Computed values

## BaMoSe4 in I4_1/a
DFT (PBEsol) results
effective mass of electrons: 1.12 m_e

## YCd2SbO6 in R3
DFT (PBEsol) results
formation enthalpy: -1.91 eV/atom

## YSc2InN4 in Cmmm, under biaxial strain of +0.5% in the (001) plane
DFT (PBEsol) results
theoretical band gap: 0.71 eV

## ordered CuAl0.5Ga0.5Se2 in I-4
PET-OMat-S (machine-learned potential) results
remark: without LO-TO splitting
highest Γ-point phonon frequency: 333 cm^-1

## Ge6SiC in R3m, -1% uniaxial strain along [0001]
DFT (PBEsol) results
cell volume per atom: 19.5 A^3/atom

## ordered Sn0.375Si0.625 in I-42m
QSGW results
theoretical minimum vertical band gap: 1.113 eV

## Sc2TlO4F in C2/m
r2SCAN meta-GGA results
effective mass of electrons: 0.38 m_e

## Mg4AsPN6 in Cm
optPBE-vdW results
formation enthalpy: -0.83 eV/atom

## TlNaTeBr4Cl2 in C2
r2SCAN meta-GGA results
min. optical phonon freq. at Γ (imag. as negative): 13.13 cm^-1

## IrPt2Ni in Pmmm
DFT (PBEsol) results
DOS near E_F (about ±0.2 eV): 1.621 states/eV per atom
mean magnitude of the group velocity on the Fermi surface: 2.498 10⁵ m/s
spin polarisation near the Fermi level: -1.75 %
G_H: 106.1 GPa
Hill-averaged Young's modulus: 284.1 GPa
largest single-site spin moment (m_max): 0.170 μB

## In4S2Te3Se in P1, -1% biaxial strain in the (010) plane
r2SCAN meta-GGA results
energy difference ΔE with respect to the unstrained lattice: 0.763 meV atom⁻¹
mean in-plane stress σ_∥ (positive = tensile): -0.379 GPa

## AgZn2AlTe4 in I-42m
r2SCAN meta-GGA results
theoretical band gap: 1.58 eV

## TaIrCu2 in I4/mmm
SCAN results
formation enthalpy: -0.23 eV/atom

## InCdF3 in Pm-3m
HSE06 hybrid DFT results
D_calc: 5.338 g/cm^3
avg. NN distance r_NN: 2.412 Å
lattice constant a: 4.455 Å
mean Cd-site bond distance (CN = 6): 2.227 Å

## Zr3S2Se4 in P-3m1
rVV10+SOC results
min. optical phonon freq. at Γ (imag. as negative): 21.53 cm^-1

## YAuSi in P-62m
DFT-LDA results
cell volume per atom: 18.6 A^3/atom
measured: YAuSi (P63mc): volume 20.03 Å³/atom (diffraction)

## Cd2MnI5Cl in Cm
r2SCAN+rVV10 results
remark: without LO-TO splitting
highest Γ-point phonon frequency: 199 cm^-1

## Bi2Pd in C2/m
DFT (PBEsol) results
cell volume per atom: 24.1 A^3/atom
measured: Bi2Pd (I4/mmm): volume 24.46 Å³/atom (diffraction)

## LiSi2P3 in Imm2, +0.75% shear strain between [001] and [100]
HSE06 hybrid DFT results
theoretical minimum vertical band gap: 0.768 eV
energy difference ΔE with respect to the unstrained lattice: 0.175 meV atom⁻¹
shear stress σ_s: 0.361 GPa

## Hf2ZrTi3Nb3Ga3 in Cmm2
BEEF-vdW results
cell volume per atom: 18.2 A^3/atom

## SnPd2Cu in Fm-3m
TPSS results
theoretical band gap: 0.00 eV

## Hf2Ag in I4/mmm, same cell size and shape as Ti2Ag
DFT (PBEsol) results
product of resistivity and electron mean free path in the ab plane: 10.80 10⁻¹⁶ Ω m²
ρλ product along [001]: 9.823 10⁻¹⁶ Ω m²

## CdAu2Al in Cm
DFT (PBEsol) results
min. optical phonon freq. at Γ (imag. as negative): 60.43 cm^-1

## YN in P63/mmc, +3% shear strain between [1-100] and [11-20]
GW (G₀W₀@PBEsol) results
theoretical minimum vertical band gap: 1.856 eV
measured: unstrained YN (Fm-3m): smallest direct gap 1.45 eV (powder, optical absorption edge)